Computed values

We ran HSE on elpasolite Rb2NaBiF6 and found that its calculated energy band gap is 6.41 eV.

We ran r2SCAN+rVV10 on rhombohedral Rb2AgScF6 [R-3, no. 148] and found that its calculated energy band gap is 3.77 eV.

When tetragonal KLi2BAs2 [I4/mmm, no. 139] is calculated with HSE, the calculated energy band gap is 1.88 eV.

We ran DD-RSH-CAM with spin-orbit coupling on BaHgS2 [Pmc21] and found that its calculated energy band gap is 2.40 eV.

When monoclinic Ca2PbMoO6 [Pc, no. 7] is calculated with HSE, the calculated energy band gap is 3.14 eV.

When cubic Li3VS4 [P-43m, no. 215] is calculated with HSE, the calculated energy band gap is 3.00 eV.

We ran r²SCAN on Li2ZnGe3 [Pmn21] and found that its calculated energy band gap is 0.00 eV.

We ran DFT-LDA on Ca2Sc2Pb2O [I4/mmm] and found that its calculated energy band gap is 0.00 eV.

We ran HSE on tetragonal K7O2Br3 [I4/mmm, no. 139] and found that its calculated energy band gap is 2.18 eV.

When trigonal LiBaLuF6 [P312, no. 149] is calculated with r²SCAN, the calculated energy band gap is 6.57 eV.

When tetragonal Mg2PCl [I-42d, no. 122] is calculated with r2SCAN+rVV10, the calculated energy band gap is 2.32 eV.

When AlGeS3 [R-3] is calculated with DD-r2SCANH with spin-orbit coupling, the calculated energy band gap is 3.16 eV.

We ran HSE on TlPbLuF6 [F-43m] and found that its calculated energy band gap is 5.43 eV.

When orthorhombic NaBi(IO3)4 [P2_12_12, no. 18] is calculated with r2SCAN+rVV10, the calculated energy band gap is 3.05 eV.

When NaMg(HCO2)3 [P213] is calculated with HSE, the calculated energy band gap is 7.06 eV.

When double perovskite Ba2ScTaO6 [Fm-3m] is calculated with HSE06+D3, the calculated energy band gap is 4.75 eV. As measured, Ba2ScTaO6 (Fm-3m) has a band gap of 4.66 eV (powder, diffuse reflectance).